crystal, space group, case, expt., theory, calculated bandgap [eV]
Al₃AsIn₂P₄, "R3m, no. 160", under biaxial strain of -1.6% in the (0001) plane, -, r²SCAN, 0.95
Ni₄SbSn, "P4mm, no. 99", applied [001]–[110] shear of +3%, -, MS-PBEl, 0.00
SbAs (antimony arsenide), "Pmma, no. 51", "Pmma configuration, 33% heteroatomic pairs", "SbAs (R3m): band gap = 0 eV (metallic, no gap)", r2SCAN+rVV10, 0.00
ZrTaMo2S8, Pmm2, -, -, HSE06, 0.00
FeIr3Ni2, Cmmm, on the lattice of FeCo3Ni2, -, LDA, 0.00
C₂Cr₃MoNb, "Cm, no. 8", +2% axial strain along [001] at fixed cross-section, -, HSEsol, 0.00
C₂H₈ClNOSn, "P1̄, no. 2", -, -, B3PW91, 5.19
Cs3K2AgSb2, R-3m, -2.4% biaxial strain in the (10-10) plane, -, sX-LDA, 1.16
Mo₂S₃Se₃Ti, "Cm, no. 8", -, -, HISS+SOC, 0.73
N-niobium(V) oxide, -, "+3% (100) biaxial strain, out-of-plane dimension fixed", unstrained Nb2O5 (amorphous): band gap = 3.4 eV, HISS, 3.69
W3Ta7, C2/m, on the lattice of Nb3Ta7, -, PBEsol, 0.00
Au₂Zr, "Cmmm, no. 65", -, -, HSE06, 0.00
Ba₂O₆PrRu, "P4/mmm, no. 123", +3% strain applied along the [100] axis, -, HSE06, 0.00
Ti5Mo3C2N2, C2, +2.25% shear strain between [100] and [010], -, optPBE-vdW, 0.00
LiH3O2, C2/m, +0.75% biaxial strain in the (001) plane, -, r2SCANh, 6.46
rutile hafnia, "P4₂/mnm, no. 136", -, HfO2 (phase not stated): band gap = 5.93 eV, HSE06, 5.63
At₂Mn, "C2/m, no. 12", -, -, MS1, 1.75
F₆ITl, "R3̄m, no. 166", -, -, r²SCAN, 3.94
BeSe₄Zn₃, "P4̄3m, no. 215", +3% strain applied along the [001] axis, -, DD-r2SCANH, 3.26
ZrNbCAs, P-3m1, P-3m1 order with 10% unlike pairs, -, HSE06, 0.00
O₆RuSrTe, "P312, no. 149", under biaxial strain of -1.5% in the (0001) plane, -, HISS, 2.97
C₂₀H₁₂N₄S₄, "C2/c, no. 15", P = 3 GPa, -, HSE06+D3(BJ), 1.80
V2AgO6, P-1, -, -, HSE06, 1.82
BiHf₅N₄, "C2/m, no. 12", using the ScHf₅N₄ cell parameters, -, PBEsol, 0.00
HfIrMnSn, "F4̄3m, no. 216", -, -, HSE06, 1.29
HfO₂TiZr₂, "P1, no. 1", P = 3 GPa, -, HSE03, 0.00
Mo₃Ta₅, "P4/mmm, no. 123", -, -, PBEsol, 0.00
AgRh₇, "Fm3̄m, no. 225", -, -, PBEsol, 0.00
AgAlSe₂SiTe₂, "C2, no. 5", "C2 configuration, 100% heteroatomic pairs", -, HSE06, 2.58
YCoMn, Pmma, -, -, PBEsol+SOC, 0.00
rock-salt barium monoxide, -, -, band gap = 4.0 eV (rocksalt), N12, 2.15
AuCu₂Pd₆Sn₃, "Pmmm, no. 47", "-2.25% (010) biaxial strain, out-of-plane dimension fixed", -, HSEsol+SOC, 0.00